Within DFT (LDA), the (100) surface of LiZrSiP (P4/nmm) (3.5 Å film) is found to have an E_surf of 1.71 J m-2.
Within optB88-vdW, a Ta substitutional on Nb in WC-type NbN (Ta doping level: 25%) is found to have a near-Fermi-level density of states (DOS, window half-width ≈ 0.4 eV) of 0.112 states/eV per atom.
Within PBE+D3(BJ), ordered W0.5Mo0.5SSe (Pm) is found to have a calculated direct band gap of 1.419 eV. In experiments on W0.5Mo0.5SSe (alloy, P63/mmc), the optical gap is 1.74 eV (nanostructure, UV-Vis absorbance).
ordered Hf0.5Zr0.5O2 (I-4m2) was studied in vdW-DF-cx, where its cell volume per atom equals 14.2 Å^3/atom.
A slab cut parallel to the (001) plane of Sr2AuC (≈10 Å thick, Au → Hg substitution at the outermost Au sites) was studied in PBE+D3(BJ), where its near-Fermi-level density of states (DOS, window half-width ≈ 0.2 eV) equals 1.080 states/eV per atom.
Within DFT (r2SCAN), the (11-20) surface of Al2PAs (R3m) (9.9 Å film) (remark: doubtful: it includes the strain energy of another functional's geometry) is found to have an E_surf of 0.93 J m-2.
rutile VO2 was studied in DFT-PBEsol, where its length of lattice vector a equals 4.538 Å, its c-axis length equals 2.804 Å, its mass per unit volume equals 4.769 g/cm3, its average nearest-neighbor distance equals 1.905 Å and its min. internuclear distance equals 1.905 Å. Experiment gives it a = 4.54 Å (rutile, X-ray diffraction) and a density of 4.65 g/cm³ (C4 (rutile type)).
Within DFT (LDA), Zn substituting for Ga in GaAlN2 (P3m1) (1 in 9) is found to have a calculated maximum gap around the Fermi energy of 2.930 eV and a calculated gap between the highest occupied and lowest unoccupied levels of 0.000 eV.